When Ti2MnNb6O21 (titanium manganese niobium oxide) (Cm, no. 8) is calculated with r²SCAN, the net spin moment is 0.10 μ_B/atom.
When rutile-type F2Mn is calculated with HSE03 (remark: not the ground state), the net spin moment is 1.67 μ_B/atom.
When Ba2ZrMoO6 (barium zirconium molybdenum oxide) (Fm-3m, no. 225) (-3.6% uniaxial strain along [111]) is calculated with r²SCAN, the net spin moment is 0.20 μ_B/atom.
When CaFe2S4 (calcium iron sulfide) (I41/amd, no. 141) (at 9 GPa) is calculated with GGA-PBE, the net spin moment is 0.00 μ_B/atom.
When ordered MnS0.5Se0.5 (P-6m2, no. 187) (+1% uniaxial strain along [1-100]) is calculated with GGA-PBEsol, the net spin moment is 0.00 μ_B/atom.
We ran GGA-PBEsol on ErYInCd (F-43m) (on the lattice of ErYHgCd) and found that its net spin moment is 0.62 μ_B/atom.
We ran r²SCAN on the Mn-Fe-Pt compound Mn2Fe3Pt3 (Pmm2, no. 25) and found that its net spin moment is 2.15 μ_B/atom.
When Sr4V3RuO12 (strontium vanadium ruthenium oxide) (Im-3m, no. 229) is calculated with r²SCAN, the net spin moment is 0.05 μ_B/atom.
When the Ni-Pd compound Ni3Pd (Fm-3m, no. 225) is calculated with GGA-PBE, the net spin moment is 0.57 μ_B/atom. In the lab, Ni0.75Pd0.25 (alloy, Fm-3m) shows a saturation moment per atom of 0.59 μB.
We ran WC on L10 FeNi (+0.75% uniaxial strain along [001]) and found that its net spin moment is 1.62 μ_B/atom. In the lab, unstrained Fe0.5Ni0.5 (alloy, Fm-3m) shows a saturation moment per atom of 1.69 μB (experimental value quoted from Swartzendruber et al.).
We ran GGA-PBE on Ba3Fe2O5Se (P4/mmm) and found that its net spin moment is 0.76 μ_B/atom.
When the Fe-Ni-Pt-Pd compound Fe9NiPtPd (Pm, no. 6) is calculated with LDA (VWN), the net spin moment is 2.07 μ_B/atom.